DFT results

r²SCAN+rVV10 run on MoSbO5 (space group P21/c), no spin finished: cell volume per atom = 11.4 Å³ per atom
r²SCAN+rVV10 run on Si3O4N2H2 (space group C2/c, no. 15) finished: cell volume per atom = 10.7 Å³ per atom
r²SCAN+rVV10 run on Bi2Sb (space group C2/m, no. 12) finished: cell volume per atom = 34.0 Å³ per atom
r²SCAN+rVV10 run on zinc blende GaBi finished: cell volume per atom = 31.5 Å³ per atom
r²SCAN+rVV10 run on Sc2Ge2Te5 (space group P1, no. 1) finished: cell volume per atom = 28.6 Å³ per atom
r²SCAN+rVV10 run on Ti2Au5As2 (space group C2/m, no. 12) finished: cell volume per atom = 18.0 Å³ per atom
r²SCAN+U run on Ga2Mo4O9 (space group P-3, no. 147) finished: cell volume per atom = 11.2 Å³ per atom
r²SCAN+U run on NiInO3 (space group Cmcm, no. 63) finished: cell volume per atom = 11.2 Å³ per atom
r2SCAN run on La2PdIrO6 (space group Pbca, no. 61) finished: cell volume per atom = 14.0 Å³ per atom
r2SCAN run on GeRu2O5 (space group P63/mmc, no. 194) finished: cell volume per atom = 11.2 Å³ per atom
r2SCAN run on cubic Laves phase PrPt2 finished: cell volume per atom = 19.7 Å³ per atom; vs expt.: volume = 19.09 Å³/atom (diffraction)
r2SCAN run on AuGaZrO4 (space group C2/c, no. 15) finished: cell volume per atom = 12.9 Å³ per atom
r²SCAN+rVV10 run on MoSe (space group R-3m, no. 166) finished: cell volume per atom = 19.3 Å³ per atom
r2SCAN run on SrLa (space group Pbcm, no. 57) finished: cell volume per atom = 48.0 Å³ per atom
r2SCAN run on Sn3Ge5 (space group I4/mmm) finished: cell volume per atom = 22.6 Å³ per atom
r2SCAN run on Cd4P2I3 (space group Pa-3) finished: cell volume per atom = 29.8 Å³ per atom; vs expt.: Cd4P2I3 (Pbca): volume = 28.83 Å³/atom (diffraction)